IrAsTe in Pmn21, No. 31, -1% (100) biaxial strain
functional: HSE06
calculated minimum direct band gap: 2.045 eV
E_strain: 3.911 meV atom⁻¹
mean in-plane stress σ_∥ (positive = tensile): -3.150 GPa

CsBe4P3 in P4/mmm, No. 123, 16 GPa
functional: GLLB-SC
calculated minimum direct band gap: 0.996 eV

Cu2GeSTeSe in P21
functional: AM05
remark: doubtful: the gap is so narrow that the bands may be crossed or inverted
calculated minimum direct band gap: 0.163 eV

Mg2SiO4 in P-3m1, No. 164, +3% (0001) biaxial strain
functional: r²SCAN+D3(BJ)-ATM
calculated minimum direct band gap: 5.375 eV
expt.: unstrained Mg2SiO4 (forsterite, Pnma): band gap = 8.7 eV (300 K, normal-incidence specular reflectance)

Rb2InGaH4 in Amm2, No. 38
functional: r2SCAN
calculated minimum direct band gap: 1.222 eV

AlPO4 in P21, No. 4, +2.4% (001) biaxial strain
functional: PBEsol
calculated minimum direct band gap: 5.532 eV

AlBAs2 in P-4m2, No. 115
functional: LDA
calculated minimum direct band gap: 0.544 eV

AuGaSe2 in R-3m, No. 166, cell parameters taken from AuAlSe2
functional: M06-SX
calculated minimum direct band gap: 1.593 eV

CdCu2SiS4 in Pmn21, No. 31
functional: DD-r²SCANH
calculated minimum direct band gap: 2.415 eV
expt.: band gap = 2.45 eV (orthorhombic)

Ti2Pt2GeSi in R3m, No. 160, -2.25% strain along the [0001] axis, no transverse cell relaxation
functional: DD-RSH-CAM
calculated minimum direct band gap: 1.857 eV

B4PAs2Sb in R3m, No. 160
functional: LDA
calculated minimum direct band gap: 1.756 eV

wurtzite GaP in P63mc, No. 186, [11-20] axis strained uniaxially by +0.8%
functional: HSE06
calculated minimum direct band gap: 2.119 eV
expt.: GaP (wurtzite, P63mc): band gap = 2.13 eV (nanostructure, 4 K)

LiLu2NbO6 in R3, on the lattice of LiSc2NbO6
functional: r²SCAN+D3(BJ)-ATM
calculated minimum direct band gap: 4.319 eV

pyrochlore Lu2Sn2O7
functional: vdW-DF2
calculated minimum direct band gap: 2.263 eV

antifluorite Rb2Se in Fm-3m
functional: WC
calculated minimum direct band gap: 2.266 eV

H2Ba2SOI2 in Cm, No. 8, cell parameters taken from H2Pb2SOI2
functional: DSH
calculated minimum direct band gap: 4.831 eV